Ti₂Ni₂InP (R3m) was studied in revPBE+U, where its V/N equals 15.5 A^3/atom. BN (P63/mmc) (started as NiAs type) was studied in GFN1-xTB (tight binding), where its V/N equals 5.6 A^3/atom. Experimentally, BN (F-43m) has a volume of 5.91 Å³/atom (diffraction). Within DFT (PBEsol), thortveitite-type In₂Ge₂O₇ (under an applied pressure of 15 GPa) is found to have a V/N of 11.7 A^3/atom. Experiment gives In2Ge2O7 (C2/m) at ambient pressure a volume of 12.73 Å³/atom (300 K, diffraction). Within DFT (PBE), Co₂CS (Pmn2₁) is found to have a V/N of 11.1 A^3/atom. KZnCO₃F (P6̄m2) was studied in DFT-LDA, where its V/N equals 11.8 A^3/atom. When KZnCO3F (P-6c2) is measured, the volume is 13.02 Å³/atom (293 K, diffraction). Fe₆TeSe₅ (R32) was studied in MACE-MPA-0 (machine-learned potential) (remark: doubtful: it relaxed to a cell whose proportions differ from the given one's by over 8%), where its V/N equals 16.2 A^3/atom. ordered Mg₀.₇₅Zn₀.₂₅O (P3m1) ((112̄0) in-plane biaxial strain of -1.5%) was studied in rigid-ion Morse (force field), where its V/N equals 11.8 A^3/atom. LuZrPtAu₃ (Cm) (under an applied pressure of 16 GPa) was studied in PET-MAD-S 1.6 (machine-learned potential), where its V/N equals 17.1 A^3/atom. Within TPSS, GeSi₅ (I4̄m2) is found to have a V/N of 20.7 A^3/atom. ReNiPt₄Ga₂ (R3̄m) was studied in DFT (PBEsol), where its V/N equals 14.4 A^3/atom. Within AM05, cuprostibite (Cu₂Sb) (-0.5% uniaxial strain parallel to [110]) is found to have a V/N of 15.7 A^3/atom. Experiment gives unstrained Cu2Sb (P4/nmm) a volume of 16.28 Å³/atom (diffraction). Ga5AlN6 (Cm) (+1.6% biaxial strain in the (001) plane) was studied in DFT (PBEsol), where its V/N equals 11.4 A^3/atom. GaN (P6₃/mmc) was studied in DFT (PBEsol), where its V/N equals 9.6 A^3/atom. In experiments on GaN (P63mc), the volume is 11.52 Å³/atom (diffraction). Within DFT (r2SCAN), MgSiAs₂O₈ (Amm2) (-1% uniaxial strain parallel to [010]) is found to have a V/N of 11.1 A^3/atom. Within DFT (PBE), GeO₂ (P6₃/mmc) is found to have a V/N of 21.3 A^3/atom. When GeO2 (P42/mnm) is measured, the volume is 9.26 Å³/atom (diffraction). Within SevenNet-l3i5 (machine-learned potential), MgCd₃Zn₂O₆ (Cm) ((001) in-plane biaxial strain of -0.8%) is found to have a V/N of 14.4 A^3/atom. Within MACE-MPA-0 (machine-learned potential), Cr₆RuIrN₂ (P4/mmm) ((001) in-plane biaxial strain of +3%) is found to have a V/N of 11.3 A^3/atom. Within DFT-LDA, TiGe (F4̄3m) is found to have a V/N of 23.1 A^3/atom. 18H-SiC (P3m1) was studied in DFT (PBEsol), where its V/N equals 10.4 A^3/atom. Experiment gives SiC (R3m) a volume of 10.35 Å³/atom (diffraction). zinc-blende HfC (-1.2% uniaxial strain parallel to [111]) was studied in SevenNet-l3i5+D3(BJ) (machine-learned potential), where its V/N equals 15.7 A^3/atom. Within DFT (PBE), Al₃PN₄ (P3m1) is found to have a V/N of 10.9 A^3/atom. Within PET-OMat-S (machine-learned potential), L12 Fe₃Ga (-2.4% uniaxial strain parallel to [001]) is found to have a V/N of 12.2 A^3/atom. In experiments on unstrained Fe3Ga (Pm-3m), the volume is 12.45 Å³/atom (diffraction). ordered HgSe₀.₈Te₀.₂ (I4̄m2) (-1% uniaxial strain parallel to [001]) was studied in Stillinger-Weber (force field), where its V/N equals 29.1 A^3/atom. HgMg2SeTe2 (Imm2) was studied in PET-MAD-S 1.6+D3(BJ) (machine-learned potential), where its V/N equals 31.4 A^3/atom. MoPt2-type WPt₂ was studied in DFT (r2SCAN), where its V/N equals 15.2 A^3/atom. PtCoPd (Imm2) was studied in PET-OMat-S (machine-learned potential), where its V/N equals 14.1 A^3/atom. CsMn2P2 (I4/mmm) was studied in PET-OMat-S (machine-learned potential), where its V/N equals 21.7 A^3/atom. Experiment gives it a volume of 23.87 Å³/atom (diffraction). FeB2N3 (R32) (-1.6% biaxial strain in the (0001) plane) was studied in rev-vdW-DF2, where its V/N equals 8.8 A^3/atom. Mo₃AlC₂ MAX phase ((0001) in-plane biaxial strain of -2.4%) was studied in DFT (r2SCAN), where its V/N equals 12.1 A^3/atom. B₃As₂Sb (Imm2) was studied in revPBE+D3(BJ), where its V/N equals 14.6 A^3/atom. Within AM05, Si₄C₃ (R3̄m) is found to have a V/N of 10.9 A^3/atom. Within DFT (PBEsol), CoCu (P4/mmm) is found to have a V/N of 11.0 A^3/atom.